1. BaAu2Sb2 (P4/nmm): r2SCAN, from the Fermi surface mean intraband plasma frequency 4.22 eV
2. Rb2B2Se7 (No. 15): r2SCAN+rVV10 cell volume per atom 27 Å^3/atom; vs expt.: volume = 27.76 Å³/atom (diffraction)
3. NaBiO2 (No. 15): r2SCAN density 7.06 g/cm^3, energy relative to the most stable decomposition products -19 meV per atom, E_coh 3.74 eV atom⁻¹
4. Sr2Sb (No. 139): rev-vdW-DF2 cell volume per atom 37 Å^3/atom; vs expt.: volume = 36.29 Å³/atom (diffraction)
5. MoGeSi (No. 129): r2SCAN r2SCAN electron-phonon resistivity at 300 K in the lowest-resistivity direction 11.74 micro-ohm cm, ρ_max/ρ_min over crystal directions in r2SCAN 1.46, phonon-limited resistivity at 77 K from the Ziman formula (r2SCAN) 1.44 micro-ohm cm, temperature coefficient of the phonon-limited resistivity at 300 K in r2SCAN 0.40 % per K, electron transport lifetime τ_tr at 300 K (Drude model, r2SCAN) 51.4 fs, unscreened plasma frequency ω_p from the r²SCAN functional 2.53 eV
6. CsGeVO4 (No. 156): r2SCAN+rVV10 ΔE_f -2.2 eV atom⁻¹
7. LuHCl (R-3m): r2SCAN+rVV10 net magnetic moment μ 0.0 μ_B/atom
8. Te7O12F4 (No. 1): r2SCAN static relative permittivity 17
9. Ba2AsBr (No. 166): vdW-DF-cx density 4.77 g/cm^3, energy relative to the most stable decomposition products -32 meV per atom
10. BiSeCl (No. 62): r2SCAN+rVV10 static relative permittivity 26
11. Cs2TlAgBr6 (No. 225): optB86b-vdW ΔE_f -1.1 eV atom⁻¹
12. RbMnSb (No. 129): r2SCAN ΔE_f -0.5 eV atom⁻¹